Calculated properties

At the r2SCAN+rVV10 level, Y substituting for Ba in Ba2Au3SnSb4 (C222) (1 in 6) (remark: doubtful: it includes the strain energy of another functional's geometry) shows a substitution energy E_sub of 1.0 eV.

According to PET-OMat-S (machine-learned potential), a Cu₂CdSiS₂Te₂(110) slab (Fmm2, #42) (slab thickness = 5.8 Å) has a γ_surf of 0.2 J m⁻².

According to HSE06, a (001) thin film of Cu₃Sn (about 10 Å thick, with titanium in place of the outermost tin) has a D(E) averaged from about 0.2 eV below to about 0.2 eV above EF of 0.494 states/eV per atom.

At the r2SCAN level, the point defect Sb_{Te} (next to 3 Cd and 1 Zn) in CdZn₃Se₂Te₂ (P3m1, #156) (doped with 12.5% antimony) (remark: doubtful: the moment doesn't fit the electron count, so bands are partly filled on this k-mesh) shows a total magnetization of the cell of 0.556 μB and a maximum atom-resolved spin moment of 0.146 μB.

At the PBEsol+DMFT level, Sc₃TiN₄ (Cmmm, #65) shows a max. long-lived d moment (PM state) of 0.074 μB and an instantaneous d-shell moment (maximum over sites) of 1.349 μB.

According to MACE-MPA-0 (machine-learned potential), Gd2S3-type scandium sesquioxide has an atomic volume of 11 Å³ per atom. In the lab, Sc2O3 (Ia-3) shows a volume of 11.89 Å³/atom (296 K, diffraction).

According to HSE06, a W₄Rh₅Zn(110) slab (P4/mmm, #123) (slab thickness = 3.9 Å) (remark: doubtful: it includes the strain energy of another functional's geometry) has a γ_surf of 2.9 J m⁻².

According to MS-PBEl, BaMg₂AgSi (Fmm2, #42) has a D(E) averaged from about 0.4 eV below to about 0.4 eV above EF of 0.435 states/eV per atom.